DFT results

According to hybrid DFT (HSE06), Sn2SeTe (space group Pmn2_1, #31) has a computed bandgap of 0.80 eV.

At the GLLB-SC level, Sc2GaF9 (space group P-3m1, #164) (-2.4% strain applied along the [0001] axis) shows a computed bandgap of 11.25 eV.

Measurements on AgAlO2 (Pna21) find an optical gap of 2.95 eV (at an unstated temperature, on a powder). According to DD-r2SCANH, 2H-silver aluminate (-1.2% biaxial strain parallel to (11-20)) has a computed bandgap of 3.38 eV.

According to hybrid DFT (HSE06), Co2Cu2In2BiSb (space group P1, #1) (ordered P1 structure with 67% unlike-atom pairs) has a computed bandgap of 0.00 eV.

According to HSE06+D3(BJ), TiNbMo2S8 (space group P-6m2, #187) has a computed bandgap of 0.00 eV.

According to DFT (r2SCAN), SnGe4Se3Te2 (space group I4mm, #107) has a computed bandgap of 0.38 eV.

According to hybrid DFT (HSE06), FeCoMn (space group Pnma, #62) (+2% strain applied along the [010] axis) has a computed bandgap of 0.00 eV.

According to PBEsol+D3(BJ), Li2CdSiS3Te (space group Cm) has a computed bandgap of 1.60 eV.

At the SCAN level, Cs4K2SbP (space group P-6m2, #187) shows a computed bandgap of 0.45 eV.

According to DFT (r2SCAN), Mg3Nb6O11 (space group P-3m1) (-2.25% biaxial strain in the (0001) plane) has a computed bandgap of 0.45 eV.

At the DFT (PBEsol) level, Y4RuNi3 (space group I4/mmm, #139) (+1.5% biaxial strain parallel to (001)) shows a computed bandgap of 0.00 eV.

According to hybrid DFT (HSE06), SrZnYTaO6 (space group F-43m, #216) has a computed bandgap of 4.22 eV.

At the BEEF-vdW level, Zr2NiS4 (space group Cm, #8) (-1.5% strain applied along the [010] axis) shows a computed bandgap of 0.00 eV.

At the hybrid DFT (HSE06) level, La2Hf2O5Se2 (space group I4/mmm, #139) (-1.5% biaxial strain parallel to (001)) shows a computed bandgap of 2.66 eV.

Experiment gives C (diamond, Fd-3m) a band gap of 5.5 eV. According to SCAN+rVV10, 3R graphite (carbon) has a computed bandgap of 0.00 eV.

At the hybrid DFT (HSE06) level, Ti4CoCu3 (space group I4mm, #107) (+1.6% biaxial strain parallel to (001)) shows a computed bandgap of 0.00 eV.

According to TASK, Cd2Hg4S3Se3 (space group P3m1, #156) (+1.2% biaxial strain parallel to (0001)) has a computed bandgap of 0.48 eV.

According to HISS+SOC, Sr4Ni3Sb (space group Pmm2, #25) has a computed bandgap of 0.00 eV.

Experiment gives unstrained ZrSiO4 (amorphous) a band gap of 6.0 eV. At the CAM-B3LYP level, reidite (zirconium silicate) (space group I4_1/a, #88) (+1.5% biaxial strain parallel to (110), zero out-of-plane strain) shows a computed bandgap of 9.24 eV.

According to TASK, MoTlOCl4 (space group C2) (+1% uniaxial strain along [001]) has a computed bandgap of 0.74 eV.

According to HSE12, SbGaS2Se (space group Cm, #8) has a computed bandgap of 1.94 eV.

At the sX-LDA level, Li2CdSn (space group F-43m, #216) shows a computed bandgap of 0.00 eV.

According to optB88-vdW, MgYAg2 (space group P4/mmm, #123) has a computed bandgap of 0.00 eV.

At the SCAN0 level, In3Ga2P3Sb2 (space group Imm2, #44) shows a computed bandgap of 1.17 eV.

At the HSE06+D3 level, selenium dioxide (SeO2) (space group P2_12_12_1, #19) (at 3 GPa) shows a computed bandgap of 4.88 eV.

According to HSE12s, La2AlGaO6 (space group R-3, #148) has a computed bandgap of 6.06 eV.

At the DD-r2SCANH level, manganese hexafluorotitanate (MnTiF6) (space group Fm-3m, #225) shows a computed bandgap of 5.79 eV.

At the LAK level, GaAl3P2As2 (space group Amm2, #38) shows a computed bandgap of 1.96 eV.

According to hybrid DFT (HSE06), Y4Rh2Co2BC (space group I4/mmm, #139) (-1.5% strain applied along the [001] axis) has a computed bandgap of 0.00 eV.

At the GW (G0W0 from r2SCAN) level, In3GaSe4 (space group R3m, #160) shows a computed bandgap of 1.37 eV.

According to HSE06+D3, SnPt4S3Se7 (space group P3m1, #156) (-1.5% biaxial strain parallel to (0001)) has a computed bandgap of 0.88 eV.

At the HSE06+D3 level, Bi2Sb2Te3S3 (space group Pm, #6) shows a computed bandgap of 0.57 eV.